DFT results

triclinic C18H12N2S2 in P-1, at 8 GPa by r²SCAN+D3(BJ)-ATM → V/N 8 Å³/atom
tetragonal Sr2ZrAu3Sb4 in P-4m2 by DFT-HSE06 → V/N 26 Å³/atom
monoclinic Al2Cr2C3 in C2/m by SevenNet-l3i5 (machine-learned potential) → V/N 10 Å³/atom
beta-TaNO in P21/c, at 10 GPa by SevenNet-0 (machine-learned potential) → V/N 11 Å³/atom [observed: TaNO (P21/c) at ambient pressure: volume 10.66 Å³/atom (diffraction)]
ZnGaAlSe2TeS in P1 by DFT-PBEsol → V/N 24 Å³/atom
rhombohedral Zn7S5SeTe in R3m, +1.5% uniaxial strain along [0001] by Stillinger-Weber (force field) → V/N 22 Å³/atom
V3MoC4 in P4/mmm by GFN1-xTB (tight binding) → V/N 9 Å³/atom
orthorhombic CsYHgSe3 in Cmcm, +1.5% uniaxial strain along [010] by DFT-r2SCAN → V/N 32 Å³/atom [observed: unstrained CsYHgSe3 (Cmcm): volume 30.65 Å³/atom (153 K, diffraction)]